Sr2TiZrO6 (#124) was studied in PBE+U, where its calculated smallest direct gap equals 2.977 eV.

Within PW91, Sc4YInN6 (Pm) is found to have a reciprocal of the direction-averaged inverse hole effective mass of 0.424 m0.

InSc3O6 (Cm) was studied in DFT-PBEsol, where its ΔEf equals -3.08 eV per atom.

Hg6SeS2Te3 (P31m) was studied in PBE+D3(BJ) (remark: without LO-TO splitting), where its maximum zone-center phonon frequency (no LO-TO splitting) equals 247 cm⁻¹.

wurtzite cadmium(II) selenide (+1.5% uniaxial deformation along [0001]) was studied in optB88-vdW, where its cell volume per atom equals 29.8 Å³ per atom. Experiment gives unstrained CdSe (P63mc) a volume of 28.05 Å³/atom (diffraction).

h-scandium(III) nitride (#194) was studied in DFT-PBEsol (remark: doubtful), where its static dielectric constant κ equals 33.0. Experiment gives ScN (Fm-3m) a static permittivity of 29.5 (film, spectroscopic ellipsometry).

Sr2CdAlBi4 (#119) was studied in DFT-PBEsol, where its calculated Eg equals 0.00 eV.

Within DFT-PBE, SrZnTe2 (#156) (0.5 GPa) is found to have an electron effective mass of 0.11 m0.

Within HSE06@PBE, an ultrathin sheet of Ga4Te2SeS (remark: doubtful) is found to have a CBM depth below vacuum of 3.77 eV.

Within revPBE, HfCoSi (#216) is found to have a magnetization M of 0.25 μB per atom.

ScInN2 (R-3m) was studied in DFT-PBE, where its bulk elastic modulus equals 175 GPa.

Within DFT-r2SCAN, Si8C5Ge3 (#6) (10 GPa) is found to have a cell volume per atom of 12.6 Å³ per atom.

PbCdSTe (#123) (2 GPa) was studied in rSCAN, where its calculated Eg equals 0.00 eV.

Within MACE-MPA-0 (machine-learned potential), Li2ScSbS4 (C2/m) is found to have a Hill shear modulus of 26.82 GPa, a Young's modulus E in the Hill approximation of 68.17 GPa, a polycrystalline Poisson's ratio ν (Hill average) of 0.271, an isotropic aggregate VP of 5.083 km s⁻¹, a S-wave velocity of the polycrystalline material of 2.849 km s⁻¹ and a Debye temperature from elastic constants of 351.3 K.

Within DFT (LDA), CdMnTi2O6 (#146) ((0001) plane strained biaxially by +1.5%, remaining dimensions unchanged) is found to have a magnetization M of 0.50 μB per atom.

TaRe (#65) (+1% uniaxial deformation along [010]) was studied in DFT (LDA), where its lattice parameter a equals 3.135 Å, its unit-cell edge length b equals 4.554 Å, its c-axis lattice parameter equals 4.389 Å, its mass density equals 19.46 g cm⁻³, its ⟨dNN⟩ equals 2.697 Å and its smallest first-neighbour distance of tantalum equals 2.697 Å.